Computed values

formula  symmetry  case  theory  remark  theoretical width of the largest electronic gap close to EF [eV]  theoretical HOMO-LUMO gap [eV]  observed
ordered W0.5Mo0.5O3  No. 99  Nb(W), sublattice concentration 1/4  DFT-PBE  doubtful: the cell's symmetry or starting geometry may have kept it from a lower structure  0.448  0.000  -
Ge3Si3N8  R3  -  DFT-HSE06  -  4.409  4.409  -
trigonal LiNbO3  -  neutral Li(i), 40-site supercell  DFT-PBE  -  2.905  0.000  undoped LiNbO3 (R3c): band gap = 4.19 eV (ultraviolet reflectivity)
C2 Hf1 Si1  No. 160  In(Si), +2.25% biaxial strain in the (0001) plane (indexed on the ordered cell), 1 in 7  DFT-PBE  -  1.365  0.000  -
SnSi5C6  R3  Bi substituting for Sn, 1 in 4  revPBE  doubtful: the moment doesn't fit the electron count, so bands are partly filled on this k-mesh  1.538  0.000  -
Ge2 N4 Si1  No. 6  -  HSE06@PBE  -  4.458  4.458  -
ordered CdSe0.5Te0.5  No. 8  Sb(Se) (site 3 of 3), 16.7% Sb-doped  DFT-r2SCAN  -  0.673  0.000  -
ordered In0.5Ga0.5N  No. 156  (0001) biaxial strain ε∥ = +1%, ordered-cell indexing  DFT (LDA)  -  0.440  0.440  In0.5Ga0.5N (alloy, wurtzite, P63mc): band gap = 1.75 eV (film, 295 K, optical absorption)
ordered Ge0.25Si0.75O2  No. 10  Al(Si) (site 1 of 2), sublattice concentration 1/12  DFT-PBE  -  3.280  0.000  -
Cd1 In1 O4 Sc1  No. 160  -  B3LYP+D3(BJ)  -  3.031  3.031  -
Ge1 N4 Si2  No. 6  Sb(Ge) (site 2 of 2), sublattice concentration 1/4  DFT (LDA)  -  1.595  0.047  -
ordered Hf0.5Ti0.5GeO4  No. 71  -  DFT-PBEsol  -  1.355  1.355  -